We ran PBEsol on Ti2CuAl [P3m1] and found that its average DOS within approximately ±0.2 eV of the Fermi level is 0.563 states/eV per atom, its avg. Fermi velocity vF is 2.723 10⁵ m/s, its isotropic shear modulus μ (Hill approximation) is 52.97 GPa, its Young's modulus (Voigt–Reuss–Hill average) is 138.3 GPa, its elastic constant C11 is 169.4 GPa and its elastic constant C12 is 92.73 GPa. In experiments on Ti (P63/mmc), the plasma energy is 2.52 eV (Drude fit by eye to infrared optical constants). When face-centered cubic Ti is calculated with r2SCAN, the average DOS within approximately ±0.2 eV of the Fermi level is 1.555 states/eV per atom, the avg. Fermi velocity vF is 3.517 10⁵ m/s, the ħω_p (directional average) is 5.641 eV and the (ρλ)_avg over directions is 5.941 10⁻¹⁶ Ω m². We ran r2SCAN on LaCu2 [P6/mmm] and found that its average DOS within approximately ±0.2 eV of the Fermi level is 0.583 states/eV per atom, its avg. Fermi velocity vF is 5.711 10⁵ m/s, its ħω_p (directional average) is 5.261 eV, its Drude plasma frequency for light polarized in the basal plane is 5.654 eV, its ħω_p,c is 4.370 eV and its (ρλ)_avg over directions is 11.34 10⁻¹⁶ Ω m². When AlB2-type ScB2 is calculated with WC, the average DOS within approximately ±0.2 eV of the Fermi level is 0.308 states/eV per atom and the avg. Fermi velocity vF is 6.022 10⁵ m/s.